Computed values

ZrTa3C4 (Pm-3m); PET-OMAD-S (machine-learned potential); K0: 283 GPa
Ta2MoN3 (No. 187); PET-MAD-S 1.6 (machine-learned potential); K0: 269 GPa
ordered In0.5Al0.5N (No. 156); DFT (PBEsol); K0: 162 GPa
RhPtNiAl3 (No. 99); PET-OMat-S (machine-learned potential); K0: 175 GPa
rock-salt TiN; DFT (PBE); K0: 276 GPa; vs observed: bulk modulus = 270 GPa (polycrystal, 298 K)
cubic BAs (No. 216); DFT (PBEsol); K0: 141 GPa; vs observed: bulk modulus = 148 GPa (zinc blende)
CdGeN2 (No. 166); DFT-LDA; K0: 204 GPa
vacancy-ordered double perovskite Rb2PtCl6, in the Cs2PtCl6 lattice; PET-MAD-S 1.6 (machine-learned potential); K0: 7 GPa
NiCu2Al (F-43m); r2SCAN meta-GGA; K0: 168 GPa
alpha-cristobalite SiO2 (P41212), at 6 GPa; DFT (PBEsol); K0: 45 GPa; vs observed: SiO2 (α-cristobalite, P41212) at ambient pressure: bulk modulus = 16.4 GPa (298 K, adiabatic)
Sr2ZnN2 (No. 139); PET-OMAD-S (machine-learned potential); K0: 70 GPa
ZrNb2B6 (No. 166); DFT (PBEsol); K0: 284 GPa
ordered InSb0.75P0.25 (No. 215); PET-OMAD-S (machine-learned potential); K0: 47 GPa
SrZn5 (No. 191); PET-OMAD-S (machine-learned potential); K0: 63 GPa
TaWMoP3 (No. 156); r2SCAN meta-GGA; K0: 229 GPa
In2AlAs2Sb (No. 119); MACE-MPA-0 (machine-learned potential); K0: 53 GPa
MgGeN2 (No. 160); PET-OMAD-S (machine-learned potential); K0: 137 GPa
4H-ZnS, initial structure: P63mc; DFT (PBEsol); K0: 79 GPa; vs observed: ZnS (cubic, F-43m): bulk modulus = 78 GPa (polycrystal, 293 K)
BeZnS2 (No. 115); PET-OMAD-S (machine-learned potential); K0: 84 GPa
cubic Laves phase NaAu2; PET-OMAD-S (machine-learned potential); K0: 83 GPa
zinc-blende CdS (F-43m); DFT (PBEsol); K0: 62 GPa; vs observed: CdS (greenockite, P63mc): bulk modulus = 62.7 GPa (single crystal, 298 K, adiabatic)
ordered Ga0.5Al0.5N (No. 166); DFT (PBEsol); K0: 248 GPa
rock-salt SrTe (No. 225); PET-OMAD-S (machine-learned potential); K0: 32 GPa; vs observed: bulk modulus = 40 GPa
antiperovskite La3InN (No. 221); r2SCAN meta-GGA; K0: 69 GPa
TiAlN2 (I-42d); PET-OMAD-S (machine-learned potential); K0: 194 GPa
KSnAs (No. 186); PET-OMAD-S (machine-learned potential); K0: 27 GPa
InAl2NAs2 (No. 119); DFT (PBEsol); K0: 85 GPa
zinc-blende CdTe (No. 216); DFT-LDA; K0: 46 GPa; vs observed: bulk modulus = 42 GPa (zincblende)
SrPd2Ge2 (No. 139); DFT (PBEsol); K0: 86 GPa
Cu3Ir (No. 221); DFT (PBEsol); K0: 223 GPa
alpha′-Ag3In (Pm-3m); PET-OMAD-S (machine-learned potential); K0: 94 GPa
LiLa (No. 123); DFT (PBE); K0: 23 GPa